formula & space group & system & experiment & method & remark & result \\
\hline
ZrWMo2N4 & P-3m1 & (11-20) in-plane biaxial strain of -1% & - & DFT (PBE) & - & length of lattice vector a 2.889 angstrom; cell length c 11.49 angstrom; mass per unit volume 10.36 g/cm3; mean distance to the closest neighbouring atom 2.176 angstrom; shortest N–X distance (X in the first shell) 2.151 angstrom; distance from N to its farthest first-shell neighbor 2.294 angstrom \\
YScAl2O6 & P21/c & under 7.5 GPa pressure & - & DFT (PBE) & - & CBM effective mass 0.50 mₑ \\
polar orthorhombic zirconia & - & +0.8% uniaxial deformation along [001] & unstrained ZrO2 (Pca21): volume 11.28 Å³/atom (diffraction) & rigid-ion Morse (force field) & - & atomic volume 11 Å^3/atom \\
2H-WSSe & - & (0001) in-plane biaxial strain of -1% & - & GFN1-xTB (tight binding) & - & directionally averaged hole effective mass (harmonic mean) 0.752 mₑ; strain-induced change in total energy 2.453 meV per atom; average in-plane stress (tensile positive) -2.272 GPa \\
InGaAlAs3 & Cm & - & - & DFT-LDA & - & directionally averaged hole effective mass (harmonic mean) 0.075 mₑ \\
delta-molybdenum mononitride & P63mc & -4.5% uniaxial deformation along [0001] & - & DFT (PBEsol) & - & mean transverse normal strain 1.729 % \\
InGa4AlAs6 & P3m1 & uniaxially strained by -1.5% along [0001], zero transverse strain & - & HSE06@PBE & - & computed smallest valence-to-conduction band gap at the same k-point 1.015 eV \\
CuAu-ordered In0.5Ga0.5Sb & P-4m2 & +2% biaxial strain in (001), no Poisson relaxation & - & DFT-LDA & - & lowest optical phonon frequency at Γ (imaginary shown as negative) 44.47 cm^-1 \\
Ni3AgCu2Bi2 & Pmm2 & -2.4% uniaxial strain along [010] & - & SevenNet-0 (machine-learned potential) & doubtful: it relaxed to a cell whose proportions differ from the given one's by over 8% & strain-induced change in total energy 1.120 meV per atom; uniaxial stress σ (positive in tension) -0.871 GPa \\
B2NP & Pmm2 & - & - & PBE+D3(BJ) & - & directionally averaged hole effective mass (harmonic mean) 0.547 mₑ \\
Li2Sr2CTe & Pmn21 & +1.6% uniaxial deformation along [100] & - & HSE06@PBE & - & computed VBM–CBM gap 1.2 eV \\
GST124 (GeSb2Te4) & - & 2D form & - & rev-vdW-DF2 & - & computed VBM–CBM gap 0.3 eV \\
niobium phosphide (NbP) & P-6m2 & - & - & PET-OMAD-S (machine-learned potential) & - & second-order elastic constant C44 170.4 GPa; νH 0.259; polycrystalline longitudinal elastic wave velocity vl 6.841 km s⁻¹; aggregate shear-wave velocity VS 3.901 km s⁻¹; θD from elastic constants 517.4 K \\
KMgBi & P4/nmm & - & - & revTPSS & - & atomic volume 34 Å^3/atom \\
ordered In0.5Al0.5O & R-3m & in the unit cell of AgAlO2 & - & DFT (r2SCAN) & - & density of electronic states g(E) within roughly 0.2 eV on either side of the Fermi level 0.091 states/eV per atom \\
MgAg2SnS4 & I-4 & - & - & PET-OMAD-S (machine-learned potential) & - & ΔHf -0.6 eV/atom \\
ordered NiGe0.25Si0.75 & R3 & - & - & DFT (PBE) & - & length of lattice vector a 6.434 angstrom; cell length c 8.014 angstrom; mass per unit volume 6.790 g/cm3; mean distance to the closest neighbouring atom 2.384 angstrom; shortest Ni–X distance (X in the first shell) 2.363 angstrom; distance from Ni to its farthest first-shell neighbor 2.889 angstrom \\
CoCl2 & C2/m & - & CoCl2 (rhombohedral, R-3m): ordered moment 3.1 μB (for Co, neutron diffraction) & r2SCAN+rVV10 & - & largest local spin magnetic moment μ_spin 2.596 μB \\
ordered Ge1.5Si1.5N4 & Imm2 & - & - & DFT (PBE) & doubtful & ΔHf -0.4 eV/atom \\
Sn2P & I41/amd & - & - & DFT (r2SCAN) & - & density of electronic states g(E) within roughly 0.2 eV on either side of the Fermi level 0.345 states/eV per atom \\
RbLiFeO2 & C2/m & - & - & PBE+U & - & atomic volume 16 Å^3/atom \\
rock-salt BaS & Fm-3m & +2% uniaxial strain along [110] & unstrained BaS (NaCl type, Fm-3m): band gap 3.81 eV (single crystal, 2 K, indirect, X conduction band to Γ valence band) & GW (G0W0 from LDA) & - & computed VBM–CBM gap 3.5 eV \\
ordered AlP0.6As0.4 & R3m & - & - & DFT (PBE) & - & lowest optical phonon frequency at Γ (imaginary shown as negative) 56.70 cm^-1 \\
L10 AuAg & P4/mmm & +1% biaxial strain in the (100) plane, other dimensions held & - & revTPSS & - & computed VBM–CBM gap 0.0 eV \\